A neutral Ru-site vacancy (V_Ru) (next to 3 Pd, 2 Pt, 3 Ru and 5 Si) in Ru3PtPd2Si3 (space group No. 6) (36-atom cell, from the pure elements) was studied in DFT-r2SCAN, where its ΔEf equals 0.51 eV.
Within HISS+SOC, the (100) surface of Cu2AlBSe4 (space group No. 82) (13.4 Å film) is found to have an electron affinity χ of 4.88 eV.
A neutral S-on-Sn antisite (S_Sn) in PbSnS2 (space group No. 166) (32-atom cell, from the pure elements) was studied in DFT-PBEsol, where its ΔEf equals 2.42 eV.
Within TPSS, a neutral native Mg interstitial (Mg_i) in Mg6GaO8 (space group No. 225) (30-atom cell, from the pure elements) (remark: doubtful: it includes the strain energy of another functional's geometry) is found to have a ΔEf of -8.14 eV.
Within r2SCAN+SOC, a neutral Ge-site vacancy (V_Ge) in BaGeP2 (space group No. 122) (32-atom cell) is found to have a calculated largest spacing between adjacent energy levels near the Fermi level of 0.343 eV and a calculated occupied-unoccupied gap of 0.067 eV.
Within HSE03, the (10-10) surface of Ti4Ru (space group No. 166) (6.4 Å film) is found to have a calculated Eg of 0.00 eV.
Substitutional Ca on the Ba site (Ca_Ba) in BaAg2Sb2 (space group No. 67) (1 in 6) was studied in DFT-r2SCAN, where its energy of substitution equals 1.04 eV.
Within DFT-PBEsol, the (110) surface of ScSbSe (space group No. 129) (10.7 Å film) is found to have a surface energy σ of 0.50 J m-2.
The (110) surface of In2SnS (space group No. 122) (4.4 Å film) was studied in MS0, where its calculated minimum direct energy gap equals 1.464 eV.
WSnS2Te2 (space group No. 8) was studied in rVV10, where its density of states within about 0.2 eV of the Fermi energy equals 0.433 states/eV per atom, its G_VRH equals 7.40 GPa, its Hill Young's modulus EH equals 20.25 GPa and its νH equals 0.369.
FeCo3Pt2Ni6 (space group No. 71) was studied in PET-OMat-S (machine-learned potential), where its G_VRH equals 87.81 GPa, its Hill Young's modulus EH equals 227.0 GPa, its max. Γ phonon freq. (computed cell) equals 255.4 cm⁻¹, its alloy formation enthalpy from the Immm parent compounds FePt5Ni6 and FeCo5Ni6 equals -3.182 meV atom⁻¹, its νH equals 0.293 and its longitudinal sound velocity vl (polycrystalline) equals 5.116 km/s.
Within HISS, the (11-20) surface of chromium aluminum carbide (space group No. 160) (7.0 Å film) is found to have a density of states within about 0.2 eV of the Fermi energy of 0.144 states/eV per atom, an electron spin polarization in an energy window around EF of -7.19 % and a largest on-site spin moment of 2.794 μB.
Within rVV10, Bi2OS2 (space group P4/nmm) is found to have a lattice constant a of 4.009 Å and a lattice constant c of 14.16 Å. In the lab, it shows a = 3.961, c = 13.808 Å (powder XRD).
Substitutional Sb on the Cd site (Sb_Cd) (site 1 of 2) in ordered Cd0.25Hg0.375Zn0.375S (space group No. 81) (1 in 4) was studied in r2SCAN+D3(BJ)-ATM, where its calculated largest spacing between adjacent energy levels near the Fermi level equals 0.828 eV and its calculated occupied-unoccupied gap equals 0.000 eV.
Within DFT (LDA), SrNiSO2 (space group No. 63) (remark: doubtful: the gap is so narrow that the bands may be crossed or inverted) is found to have a calculated Eg of 0.08 eV.
Ta3AlC2 (space group P63/mmc) was studied in DFT (LDA), where its density of states within about 0.4 eV of the Fermi energy equals 0.177 states/eV per atom.
The (001) surface of Ni2GaP (space group No. 14) (7.8 Å film) was studied in DFT-HSE06 (remark: doubtful: it includes the strain energy of another functional's geometry), where its surface energy σ equals 1.84 J m-2.
Within DFT-r2SCAN, TaV3Mn4Co8 (space group Pm-3m) is found to have a magnetic moment per atom of 1.49 Bohr magnetons per atom.
Within DFT-HSE06, a neutral N vacancy (site 1 of 6) in GaAl7N8 (space group Amm2) (48-atom cell, from the pure elements) (remark: doubtful: it includes the strain energy of another functional's geometry) is found to have a ΔEf of 4.76 eV.
Within TM, RuCo3Si8 (space group No. 69) is found to have a density of states within about 0.4 eV of the Fermi energy of 0.436 states/eV per atom.
RbGaP (space group No. 12) was studied in HLE17, where its calculated largest spacing between adjacent energy levels near the Fermi level equals 0.921 eV and its calculated occupied-unoccupied gap equals 0.921 eV.
Within DFT-r2SCAN, a neutral native Al interstitial (Al_i) in In6AlSb7 (space group No. 44) (28-atom cell, from the pure elements) (remark: doubtful) is found to have a ΔEf of 2.37 eV.
Within HLE16, SrMg5P4 (space group No. 164) is found to have a harmonic average of the effective mass of holes over crystal directions of 0.435 mₑ.
A neutral native Cd interstitial (Cd_i) in ordered CdS0.875Se0.125 (space group No. 25) (32-atom cell, from the pure elements) was studied in DFT (LDA) (remark: doubtful: it includes the strain energy of another functional's geometry), where its ΔEf equals 2.23 eV.
Within r2SCAN-L, ordered Hf0.2Ti0.8C (space group No. 87) is found to have a density of states within about 0.4 eV of the Fermi energy of 0.149 states/eV per atom.
Within r2SCAN+SOC, a 2D sheet of NbSeTe (space group No. 160) (2 layers) (remark: doubtful) is found to have a work function φ of 5.43 eV.
Within HISS, the (010) surface of AgCu5 (space group No. 38) (3.9 Å film) is found to have a calculated Eg of 0.00 eV.
The (110) surface of PtPd8As2 (space group No. 12) (3.8 Å film) was studied in r2SCAN+SOC, where its work function φ equals 4.70 eV.
Within HISS, TaIrZn2 (space group No. 216) is found to have a calculated Eg of 0.50 eV.
A 2D sheet of RhMn3Te8 (space group No. 166) (2 layers) was studied in PBEsol+DMFT, where its highest long-lived on-site d-electron moment in the paramagnetic (PM) phase equals 3.190 μB and its largest instantaneous d-shell magnetic moment equals 3.407 μB.
Within DFT-HSE06, substitutional Sn on the Ge site (Sn_Ge) (5-fold site) in Y2Cu4AlGe3 (space group No. 21) (1 in 9) is found to have an energy of substitution of 0.57 eV.
Within r2SCAN+D3(BJ), substitutional P on the O site (P_O) (4-fold site) in BaNb4O6 (space group No. 65) (1 in 18) (remark: doubtful: it includes the strain energy of another functional's geometry) is found to have an energy of substitution of 6.55 eV.